DFT results

According to optB88-vdW, a neutral vacant Zr site in trigonal ordered Hf0.5Zr0.5S1.5Te0.5 in P3m1 (24-atom supercell, referenced to the pure elements) (remark: doubtful: it includes the strain energy of another functional's geometry) has a formation energy of 4.69 eV. At the DFT-PBE level, a (101) surface slab of CoSn2 intermetallic (~8 Å thick) shows a vacuum work function of 4.27 eV. At the HSE06@PBE level, the (11-20) facet of rhombohedral indium gallium sulfide (InGaS3) in R3c (thickness t = 6.4 Å) shows an ionization potential (IP) of 6.90 eV. At the PET-MAD-S 1.6 (machine-learned potential) level, Sc substituting for Ti (14-fold site) in Ti in Cmmm (under +3% of biaxial strain in the (10-10) plane, 1 in 36) shows a substitution energy of 0.16 eV. At the MACE-MPA-0+D3(BJ) (machine-learned potential) level, rhombohedral ordered Cd0.4Zn0.6S0.6Se0.4 in R3m shows a heat of formation of -0.71 eV/atom. At the DFT-PBE level, a neutral vacant Cr site in rhombohedral chromium iron oxide (CrFeO3) in R-3 (40 atoms/cell) shows a computed energy gap between occupied and unoccupied states of 0.000 eV. At the DFT (r2SCAN) level, a (001) surface slab of Rh2Al9 intermetallic (~9 Å thick) shows a computed VBM–CBM gap of 0.00 eV. According to PBE+D3(BJ), rhombohedral SbNbN2Cl2 in R3m has a heat of formation of -0.65 eV/atom. According to DFT-PBEsol, monoclinic ordered Na2Si0.5Ge0.5O3 in Cm (remark: doubtful: it includes the strain energy of another functional's geometry) has an energy relative to the composition-weighted average of Na2SiO3 and Na2GeO3 in their Cmc21 forms of 3.756 meV/atom. At the DFT-PBEsol level, a neutral Zr antisite on the Co site in tetragonal cobalt zirconium silicide (Co2ZrSi2) in I4/mmm (25 atoms/cell) shows a density of electronic states g(E) within roughly 0.4 eV on either side of the Fermi level of 0.545 states/eV per atom. According to DFT (r2SCAN), C on the N site (site 2 of 5) in trigonal Ga6N5P in P3m1 (1 of 15 replaced) has a unit-cell parameter a of 3.272 Å, a c of 16.40 Å, a mean distance between the dopant and its 4 nearest neighbours of 1.953 Å and a relative change in mean atomic volume of -0.073 %. At the DFT (r2SCAN) level, the (100) facet of tetragonal titanium vanadium oxide (TiVO4) in I-4m2 (thickness t = 3.8 Å) shows a total magnetic moment per atom of 0.17 μB/atom. At the DFT-PBE level, ZrMoN2 in P-6m2 shows an atomic volume of 11.0 A^3/atom. At the DFT-PBE level, the (100) facet of tetragonal Li2Sn5 intermetallic in P4/mbm (thickness t = 15.3 Å) shows a vacuum work function of 3.57 eV. According to DFT-PBEsol, the (10-10) surface of hcp Al in P63/mmc (12.3 Å film) (remark: doubtful) has a density of electronic states g(E) within roughly 0.2 eV on either side of the Fermi level of 0.427 states/eV per atom. According to hybrid DFT (HSE06), the (001) surface of rock-salt PbTe in Fm-3m (9.7 Å film) has a computed VBM–CBM gap of 1.21 eV. Measurements on bulk PbTe (rock salt, Fm-3m) find a band gap of 0.19 eV (4 K, earlier experiment). According to DFT-PBEsol, a neutral Sn antisite on the Hf site in monoclinic ordered HfSnS3.5Se0.5 in Cm (24-atom supercell, referenced to the pure elements) has a formation energy of 3.24 eV. At the DFT-PBE level, trigonal ordered Si0.5Ge0.5 in P3m1 shows a unit-cell parameter a of 3.968 Å, a c of 9.720 Å, a calculated density of 3.786 g/cm³, an average nearest-neighbor distance ⟨dNN⟩ of 2.420 Å and a shortest distance between non-H atoms of 2.409 Å. According to RPBE+D3, a 2D sheet of As2Te3 has a CBM depth below vacuum of 3.58 eV. According to DFT-PBE, MnSnSb2O8 in C2/m has an average distance between Sb and its 4 nearest neighbours of 1.932 Å. According to DFT (LDA), B on the Si site in monoclinic GeSiN2O in P21 (doped with 16.7% boron) has a net magnetic moment of the simulation cell (spin only) of 0.998 μ_B and a maximum local spin moment of 0.316 μ_B. According to r2SCAN0, monoclinic ordered Sc0.5In0.5N in P2/m has a computed largest eigenvalue gap in the neighborhood of the Fermi level of 3.758 eV and a computed energy gap between occupied and unoccupied states of 3.758 eV. According to DFT (LDA), a neutral vacant Ga site (site 2 of 2) in monoclinic Ga2Se3 (supercell size: 30 atoms, chemical potential limit: Se-rich) (remark: doubtful: it includes the strain energy of another functional's geometry) has a formation energy of 1.68 eV. According to DFT-PBEsol, beta-TiCl3 in P63/mcm has a maximum local spin moment of 0.000 μ_B.